{"compound": "tetragonal Ba2SH2", "space_group": "I4/mmm, #139", "method": "PET-MAD-S 1.6 (machine-learned potential)", "remark": "without LO-TO splitting", "top zone-centre optical mode [1/cm]": 902}
{"compound": "orthorhombic Zr2Ag", "space_group": "Cmmm, #65", "method": "PBEsol", "density of states within about 0.2 eV of the Fermi energy [states/eV per atom]": 1.465, "Voigt–Reuss–Hill shear modulus [GPa]": 26.91, "aggregate Young's modulus Y (VRH) [GPa]": 74.65, "VRH Poisson's ratio": 0.387, "polycrystalline longitudinal sound velocity [km s⁻¹]": 4.269, "S-wave velocity of the polycrystalline material [km s⁻¹]": 1.831}
{"compound": "tetragonal CaNiO", "space_group": "P42/mmc, #131", "system": "at the lattice parameters of CaNiN", "method": "r2SCAN", "highest spin moment of any atom [μ_B]": 0.000, "VRH Poisson's ratio": 0.291, "polycrystalline longitudinal sound velocity [km s⁻¹]": 6.349, "S-wave velocity of the polycrystalline material [km s⁻¹]": 3.444, "Debye characteristic temperature from elastic data [K]": 468.2}
{"compound": "triclinic ordered In0.25Al0.75Sb0.25As0.75", "space_group": "P1, #1", "method": "HSE06", "computed Eg^dir [eV]": 1.530}
{"compound": "rhombohedral CuPdSn6", "space_group": "R-3, #148", "method": "SevenNet-l3i5 (machine-learned potential)", "remark": "without LO-TO splitting", "top zone-centre optical mode [1/cm]": 171}
{"compound": "monoclinic C4H11NO2", "space_group": "P21/c, #14", "system": "at 4.5 gigapascals", "method": "r2SCAN+D3(BJ)", "length of lattice vector a [angstrom]": 5.459, "cell parameter along the b axis [angstrom]": 9.659, "mass density [g cm⁻³]": 1.595, "mean nearest-neighbor separation [angstrom]": 1.115, "minimum distance from C to its nearest neighbors [angstrom]": 1.087, "longest C bond length in the first coordination shell [angstrom]": 1.522, "experiment": "C4H11NO2 (P21/c): a = 6.086 Å (single crystal, 200 K, single-crystal X-ray diffraction, on the paper's own axes)"}
{"compound": "orthorhombic CsNa2Bi", "space_group": "Pmmn, #59", "system": "at the lattice parameters of RbNa2Bi", "method": "PBEsol", "remark": "doubtful: the gap is so narrow that the bands may be crossed or inverted", "computed Eg^dir [eV]": 0.169}
{"compound": "triclinic C12H4I4Se2S4", "space_group": "P-1, #2", "system": "at 8 gigapascals", "method": "r2SCAN+rVV10", "length of lattice vector a [angstrom]": 6.604, "cell parameter along the b axis [angstrom]": 7.777, "unit-cell edge length c [angstrom]": 8.273, "mass density [g cm⁻³]": 4.295, "mean nearest-neighbor separation [angstrom]": 1.483, "minimum distance from S to its nearest neighbors [angstrom]": 1.699}